{"compound": "LiFe₃Co₂O₈", "space_group": "#160", "method": "r2SCAN", "max. atomic spin moment ms [μ_B]": 4.010}
{"compound": "LiFePO4", "space_group": "Pnma", "system": "+1.6% biaxial strain in the (100) plane", "method": "revPBE", "remark": "not the ground state", "max. atomic spin moment ms [μ_B]": 3.657, "measured": "unstrained LiFePO4 (olivine, orthorhombic, Pnma): ordered moment = 4.09 μB (for Fe, quoted from earlier work)"}
{"compound": "Hg2TiMnO6", "space_group": "P4/mmm", "method": "PBE+U", "max. atomic spin moment ms [μ_B]": 3.253}
{"compound": "Cr2GeO4F2", "space_group": "Pnma", "method": "r2SCAN+rVV10", "remark": "not the ground state", "max. atomic spin moment ms [μ_B]": 2.387}
{"compound": "Sr₃PdVO₆", "space_group": "#167", "method": "r2SCAN", "max. atomic spin moment ms [μ_B]": 2.350}
{"compound": "Ba₅Fe₂SbO₁₀", "space_group": "#139", "method": "r2SCAN", "max. atomic spin moment ms [μ_B]": 3.830}
{"compound": "Ba₃VF₁₀", "space_group": "#63", "method": "r2SCAN", "max. atomic spin moment ms [μ_B]": 1.030}
{"compound": "sarcopside-type Ni₃P₂O₈", "system": "under an applied pressure of 9 GPa", "method": "HSE06", "max. atomic spin moment ms [μ_B]": 1.738}